Computed values

## RbKAs2F12 (space group P-1, No. 2)
AM05 results
CBM effective mass: 0.93 m_0

## CuPt-type InGaP2
DFT-PBEsol results
min. optical phonon freq. at Γ (imag. as negative): 62.12 cm^-1

## perovskite-type RbNbO3 (space group Amm2)
DFT-PBE results
atomic volume: 14 A^3/atom
measured: volume = 13.63 Å³/atom (300 K, diffraction)

## delafossite CuInO2 (space group R-3m, No. 166), (11-20)-plane biaxial strain: +0.8%
SevenNet-l3i5 (machine-learned potential) results
atomic volume: 14 A^3/atom
measured: unstrained CuInO2 (R-3m): volume = 13.60 Å³/atom (diffraction)

## LiCrO2 (space group C2/m)
PBEsol+U results
net magnetization: 0.0 Bohr magnetons per atom

## Mg4STe3 (space group P-4m2, No. 115)
DFT-PBE results
bulk modulus K: 38 GPa

## HfZrTaN3 (space group P3m1, No. 156), at p = 10 GPa
DFT-PBE results
volume change: -3.312 %

## Al3PNSb (space group P3m1, No. 156)
PET-OMat-S (machine-learned potential) results
remark: without LO-TO splitting
highest optical phonon frequency at Γ: 684 cm^-1

## CdZn5Te6 (space group Amm2, No. 38)
PBE+D3(BJ) results
ρ_calc: 5.396 g/cm^3
average nearest-neighbor distance: 2.561 Å
lattice parameter a: 7.157 Å
b-axis length: 4.469 Å
unit-cell parameter c: 23.19 Å
d_avg (Te site to first-shell neighbours): 2.566 Å

## Ta2S5 (space group Pbam)
DFT-PBEsol results
ρ_calc: 4.851 g/cm^3
average nearest-neighbor distance: 2.294 Å
lattice parameter a: 5.975 Å
b-axis length: 15.30 Å
unit-cell parameter c: 3.910 Å
average distance from the S site to its 2 nearest neighbors: 2.357 Å

## PbSnCSe (space group P3m1, No. 156)
rev-vdW-DF2 results
enthalpy of formation: 0.5 eV/atom

## In2BAlN4 (space group Cm, No. 8)
PET-MAD-S 1.6 (machine-learned potential) results
enthalpy of formation: -0.3 eV/atom

## Cd4N6ICl (space group C2)
DFT-r2SCAN results
atomic volume: 15 A^3/atom

## Sb2FeAlO6 (space group C2/m, No. 12)
DFT-r2SCAN results
remark: doubtful: it includes the strain energy of another functional's geometry
enthalpy of formation: -1.6 eV/atom

## La2Ni2Ga3Al (space group Amm2, No. 38), (010)-plane biaxial strain: -1.5%
DFT-PBEsol results
DOS near EF (about ±0.2 eV): 0.690 states/eV per atom
strain energy: 5.890 meV per atom
mean biaxial stress (tension positive): -3.119 GPa

## NiAgAl2 (space group R3m, No. 160)
DFT-PBE results
remark: doubtful
DOS near EF (about ±0.2 eV): 0.448 states/eV per atom